Task: estimate the r2SCAN+rVV10 result for orthorhombic Ag2Se (silver selenide) in Pnma.
Answer: formation energy -0.11 eV/atom
As measured, Ag2Se (P212121) has a formation enthalpy of -43 kJ/mol, or -0.15 eV/atom (298 K, thermochemical tables).

Task: estimate the r2SCAN result for orthorhombic RaSrAuSi3 in Fmmm.
Answer: computed band gap 0.00 eV

Task: estimate the r2SCAN+rVV10 result for rhombohedral CsScS2 in R-3m.
Answer: formation energy -2.01 eV/atom

Task: estimate the r2SCAN+rVV10 result for orthorhombic Na2Au3Bi5 in Ibam.
Answer: density 9.75 g/cm³, cohesive energy 2.71 eV/atom and states at Fermi level 0.43 per eV per atom

Q: What does r2SCAN+rVV10 give for hexagonal HfZr2N in P6_3/mmc?
A: The formation energy is -1.01 eV/atom.

Q: What does r2SCAN+rVV10 give for BaMo2TeO9 in P21?
A: The volume is 13.8 Å³/atom.
As measured, BaMo2TeO9 (P21) has a volume of 14.07 Å³/atom (293 K, diffraction).

Task: estimate the r2SCAN+rVV10 result for rhombohedral Cd3Al2Se6 in R3.
Answer: density 4.81 g/cm³, energy above competing phases 45 meV/atom and cohesive energy 3.34 eV/atom

Task: estimate the r2SCAN result for the (102) surface of Rh3Pd in P4/mmm.
Answer: work function 5.15 eV

Q: What does LDA give for monoclinic Ti5VC6 in C2/m?
A: The bulk modulus is 294 GPa.

Q: What does r2SCAN give for rhombohedral Li3TlCl6 in R3?
A: The shear modulus is 12 GPa and the Young's modulus is 32 GPa.

Q: What does r2SCAN+rVV10 give for rhombohedral ordered CdTe0.2Se0.8(11-23) in R3m?
A: The surface energy is 0.48 J/m2.

Q: What does HSE06 give for monoclinic Al2O3 (alumina) in Cc?
A: The computed least direct gap is 5.82 eV.
As measured, Al2O3 (hR10, R-3c) has a band gap of 8.7 eV (ceramic, >99% purity).

Q: What does HSE06 give for Zn2TiO4 in Pnma?
A: The computed least direct gap is 4.85 eV.
Experimentally, Zn2TiO4 (cubic inverse spinel, Fd-3m) has an optical gap of 3.44 eV (direct Tauc plot, phase assigned within multiphase powder, diffuse reflectance Tauc plot).

Task: estimate the r2SCAN result for trigonal Fe2Co3Al(11-20) in P-3m1.
Answer: surface energy 2.65 J/m2

Task: estimate the r2SCAN+rVV10 result for tetragonal AgAlSnSe4 in I-4.
Answer: shear modulus 16 GPa and Young's modulus 41 GPa

Task: estimate the r2SCAN+rVV10 result for tetragonal Cu2AlBS4 in I-4.
Answer: volume 16.0 Å³/atom

Q: What does r2SCAN+U give for monoclinic InTi7Si8O28 in C2 (remark: the magnetic order is undecided)?
A: The magnetic moment is 0.02 μB/atom.

Task: estimate the r2SCAN result for the (112) surface of ThZn12 in I4/mmm.
Answer: surface energy 1.11 J/m2

Task: estimate the the study of a defect (r2SCAN, against HSE06's band edges) result for Zr on Te's site in Bi2TeO6 in Cmce.
Answer: defect's formation energy in mid-gap, under the growth that favours it 1.55 eV

Q: What does r2SCAN+rVV10 give for cubic ordered Hf0.25Zr0.75N in Pm-3m?
A: The volume is 11.9 Å³/atom.

Task: estimate the r2SCAN+rVV10 result for monoclinic Ga2AlAsTe3(001) in Cm.
Answer: surface energy 0.51 J/m2

Task: estimate the HSEsol result for monoclinic BiCu8Mg4Ge4Te15 in Cm.
Answer: formation energy -0.33 eV/atom

Task: estimate the GW (G₀W₀@r2SCAN) result for InGa2As3 in Cc (start: r²SCAN).
Answer: computed band gap 1.02 eV

Task: estimate the r2SCAN result for tetragonal MgZnSnO4 in P4_322.
Answer: magnetic moment 0.00 μB/atom